DFT results

* Cd2SSe (R3m), +1.5% biaxial strain in the (0001) plane: GGA-PBEsol energy difference ΔE with respect to the unstrained lattice 3.325 meV per atom, avg. in-plane stress (+ = tension) 1.354 GPa
* Li2YSbTe2Se2 (P2/m, monoclinic): GGA-PBEsol (remark: doubtful: the cell and its end members may not have kept one structure) mixing energy relative to Li2YSbTe4 and Li2YSbSe4 in the P2/m structure 45.44 meV per atom
* AlSe (P63/mmc, hexagonal): rev-vdW-DF2 calculated electronic band gap 0.0 eV
* Sc2AgZn (Cmcm, orthorhombic): N12 enthalpy of formation -0.2 eV per atom
* K4H2SeSI2 (Pm, monoclinic): TM mean atomic volume 31 Å³/atom
* Mo2CoB2 (Immm, orthorhombic), biaxial ε∥ = +1%, (001) plane: HSE06 hybrid DFT mean atomic volume 10 Å³/atom
* Ca2SiO4 (P21/m, monoclinic): rigid-ion Morse (force field) (remark: doubtful) Debye temperature from elastic constants 534.7 K
* LaVO4 (I41/a, tetragonal): GGA-PBEsol enthalpy of formation -3.1 eV per atom
* In2LuAlSe4S2 (P1, triclinic): r2SCAN meta-GGA static relative permittivity 20
* BeCdSSe (R3m, rhombohedral): PET-MAD-S 1.6 (machine-learned potential) elastic constant C44 24.71 GPa, polycrystalline Poisson's ratio ν (Hill average) 0.316, polycrystalline longitudinal sound velocity 4.565 km/s, aggregate shear-wave velocity VS 2.370 km/s, Debye temperature from elastic constants 286.2 K
* HfZrAuAg (P4mm, tetragonal): GGA-PBEsol intrinsic resistivity at 300 K 15 μΩ cm
* ZrMoN (Pmn21, orthorhombic): GGA-PBEsol enthalpy of formation -0.9 eV per atom
* Zr2Ru (P-3m1, trigonal): PET-MAD-S 1.6 (machine-learned potential) mean atomic volume 19 Å³/atom
* MgB2O4 (Cccm): GGA-PBEsol lowest ω_opt(Γ) (< 0 if imaginary) 88.82 1/cm, one-third of the trace of the high-frequency dielectric tensor 2.997, orientationally averaged refractive index in the long-wavelength limit 1.731; vs experimental value: MgB2O4 (phase not stated): refractive index = 1.66 (at 589 nm, greatest principal value)
* Pb3Si5Ge8 (R3m): DFT-LDA (remark: doubtful: it includes the strain energy of another functional's geometry) enthalpy of formation 0.2 eV per atom
* Cd2HgZn3S6 (P3m1): PET-OMat-S (machine-learned potential) mean atomic volume 23 Å³/atom
* ordered Mg0.5Cd0.5Te (R3m, rhombohedral), -3% strain along the [0001] axis, no transverse cell relaxation: HSE06 hybrid DFT calculated electronic band gap 2.2 eV
* Y2LuF3Br6 (C2/m, monoclinic): HSE06+D3(BJ) enthalpy of formation -3.0 eV per atom
* chalcopyrite MgGeAs2, under an applied pressure of 2 GPa: HSE06 hybrid DFT calculated minimum direct band gap 1.711 eV
* ordered Al0.5In0.5Te (I222, orthorhombic): HISS calculated electronic band gap 0.4 eV
* TiSi2C3 (I-4m2): mBJ calculated electronic band gap 1.7 eV
* NiRhAl2 (P3m1): rSCAN enthalpy of formation -0.3 eV per atom
* ordered Ga0.5Al0.5BAs2 (Amm2, orthorhombic): GGA-PBEsol (remark: doubtful) one-third of the trace of the high-frequency dielectric tensor 12.52, orientationally averaged refractive index in the long-wavelength limit 3.539
* H4NiO2Br2 (C2/m): HSE06 hybrid DFT calculated electronic band gap 3.5 eV
* Sc3TiSn2N2 (P3m1, trigonal): HSE06 hybrid DFT (remark: doubtful: it includes the strain energy of another functional's geometry) enthalpy of formation -1.3 eV per atom
* CsBiN (C2/m, monoclinic), biaxial ε∥ = +2%, (010) plane: r2SCAN meta-GGA lattice parameter a 9.657 Å, b 5.407 Å, length of lattice vector c 9.337 Å, calculated density 5.069 g/cm^3, mean nearest-neighbor separation 2.556 Å, shortest Cs–X distance (X in the first shell) 3.375 Å
* Mn2FePb (P4/mmm, tetragonal): vdW-DF-cx enthalpy of formation 0.4 eV per atom
* InGaZnO4 (R3m, rhombohedral), +0.75% [1-100] uniaxial strain: DD-r²SCANH+SOC calculated electronic band gap 4.0 eV; vs experimental value: unstrained InGaZnO4 (R-3m): band gap = 3.27 eV (powder, optical gap)
* RbK2TeF (P4/mmm, tetragonal): DD-r²SCANH calculated electronic band gap 4.1 eV
* ordered Cs0.25K0.75HO (P1, triclinic): GGA-PBEsol (remark: doubtful: it relaxed to a cell whose proportions differ from the given one's by over 8%) K0 26 GPa
* ordered Ba0.2Sr0.6Ca0.2Te (Cm, monoclinic): r2SCAN meta-GGA enthalpy of formation -2.0 eV per atom
* Ag2GaBSe4 (I-4): GGA-PBEsol (remark: without LO-TO splitting) top zone-centre optical mode 542 1/cm